{"formula": "ε-SnAg3", "case": "neutral tin-on-silver antisite defect (site 1 of 2), 32-atom supercell, Ag-rich conditions", "xc": "DFT-PBE", "remark": "doubtful", "defect formation energy [eV]": 0.72}
{"formula": "TaWMo2P4", "sg": "Cm", "case": "neutral P interstitial, 24-atom cell", "xc": "DFT-PBE", "density of states within about 0.4 eV of the Fermi energy [states/eV per atom]": 0.466}
{"formula": "orthorhombic Sn2CuPt", "sg": "Pnnm", "case": "(010) surface, 14.1 Å thick layer", "xc": "DFT-PBE", "work function [eV]": 4.28}
{"formula": "Zn2CdO3", "sg": "Cmc21", "case": "(100) surface, 15.4 Å film", "xc": "BLYP+D3(BJ)", "remark": "doubtful: it includes the strain energy of another functional's geometry", "surface formation energy [J/m²]": 1.50}
{"formula": "orthorhombic ordered Zr0.5Ti0.5Si2", "sg": "Amm2", "case": "(010) surface, 3.6 Å thick layer", "xc": "DFT-PBE", "work function [eV]": 4.48}
{"formula": "monoclinic Cd2Ba3As4", "sg": "C2/m", "case": "(010) surface, 9.3 Å thick layer", "xc": "DFT-PBE", "surface formation energy [J/m²]": 0.61}
{"formula": "orthorhombic ZrSi2", "sg": "Fddd", "xc": "RPBE", "density of states within about 0.2 eV of the Fermi energy [states/eV per atom]": 0.333}
{"formula": "ilmenite KSbO3", "case": "(10-11) surface, 9.1 Å thick layer", "xc": "PBEsol+D3", "calculated smallest valence-to-conduction band gap at the same k-point [eV]": 2.614}
{"formula": "WN", "sg": "P63mc", "case": "(10-10) surface, 5.0 Å film", "xc": "DFT-PBEsol", "remark": "doubtful", "density of states within about 0.4 eV of the Fermi energy [states/eV per atom]": 0.805}
{"formula": "rhombohedral ordered Zr0.5Ti0.5N", "sg": "R-3m", "case": "(11-20) surface, 9.4 Å thick layer", "xc": "optB88-vdW", "work function [eV]": 2.63}
{"formula": "hexagonal NbP", "sg": "P63/mmc", "case": "oxygen on the phosphorus site, 12.5% O doping", "xc": "DFT-PBEsol", "unit-cell parameter a [Å]": 3.235, "lattice parameter c [Å]": 6.658, "average nearest-neighbor distance at the 6-coordinate dopant site [Å]": 2.466, "relative variation of the volume per atom [%]": -2.717}
{"formula": "4H-CdI2", "sg": "P63mc", "measured": "CdI2 (P3m1): volume = 35.47 Å³/atom (diffraction)", "xc": "DFT (LDA)", "atomic volume [Å3/atom]": 34.2}
{"formula": "hexagonal RuMo", "sg": "P-6m2", "case": "(11-20) surface, 8.3 Å thick layer", "xc": "DFT-PBE", "work function [eV]": 4.15}
{"formula": "half-Heusler FeNbSb", "measured": "band gap = 0.51 eV (at an unstated temperature, from high-temperature transport measurements)", "xc": "MS2", "calculated widest gap in the density of states around EF [eV]": 0.695, "calculated occupied-unoccupied gap [eV]": 0.695}
{"formula": "monoclinic ordered MoS0.25Se0.25Te1.5", "sg": "Pm", "case": "bismuth on the molybdenum site (site 1 of 4), 1 of 8 replaced", "xc": "rev-vdW-DF2", "unit-cell parameter a [Å]": 6.027, "b [Å]": 3.471, "lattice parameter c [Å]": 14.34, "average nearest-neighbor distance at the 6-coordinate dopant site [Å]": 3.056, "relative variation of the volume per atom [%]": 5.706}
{"formula": "trigonal AlIn2As3", "sg": "P3m1", "case": "neutral arsenic vacancy (next to 4 In), 24-site supercell", "xc": "PW91", "remark": "doubtful: the moment doesn't fit the electron count, so bands are partly filled on this k-mesh", "total spin moment ms of the cell [Bohr magnetons]": 0.776, "maximum spin magnetic moment on a single atom [Bohr magnetons]": 0.056}
{"formula": "trigonal ordered In0.5Ga0.5Se", "sg": "P3m1", "case": "nanosheet, number of layers: 2", "xc": "r2SCAN+D3(BJ)", "calculated band gap [eV]": 1.44}
{"formula": "monoclinic Cd3Pb3SeS2Te3", "sg": "Cm", "xc": "SevenNet-0 (machine-learned potential)", "GH [GPa]": 14.54, "E_VRH [GPa]": 39.32, "maximum phonon frequency at Γ (simulation cell) [cm⁻¹]": 172.4, "formation energy referenced to the R3m phases of PbCdSeTe and PbCdSTe [meV per atom]": 0.452, "isotropic Poisson ratio (VRH)": 0.352, "polycrystalline P-wave velocity [km s⁻¹]": 2.947}
{"formula": "cubic PbAl3", "sg": "Pm-3m", "xc": "LAK", "maximum phonon frequency at Γ (simulation cell) [cm⁻¹]": 203.7}
{"formula": "rhombohedral InSbSe3", "sg": "R3m", "xc": "PET-MAD-S 1.6+D3(BJ) (machine-learned potential)", "lowest Γ-point phonon frequency excluding acoustic modes (imaginary reported as negative) [cm⁻¹]": 44.29}
{"formula": "HfTiRuCu", "sg": "P4mm", "case": "(110) surface, 4.4 Å film", "xc": "DFT-PBEsol", "mean distance to the closest neighbouring atom [Å]": 2.490, "z_max − z_min of the slab's atomic positions [Å]": 2.312, "minimum interatomic distance [Å]": 2.421}
{"formula": "Al2NP", "sg": "P-4m2", "case": "(100) surface, 5.3 Å film", "xc": "DFT-PBE", "calculated smallest valence-to-conduction band gap at the same k-point [eV]": 0.936}
{"formula": "monoclinic ordered BeCd2Zn0.5Hg0.5Se4", "sg": "Cm", "xc": "TASK", "calculated band gap [eV]": 1.79}
{"formula": "tetragonal AuHf2", "sg": "I4/mmm", "case": "(001) surface, 11.5 Å thick layer", "xc": "DFT-PBEsol", "mean distance to the closest neighbouring atom [Å]": 2.912, "z_max − z_min of the slab's atomic positions [Å]": 9.332, "minimum interatomic distance [Å]": 2.911}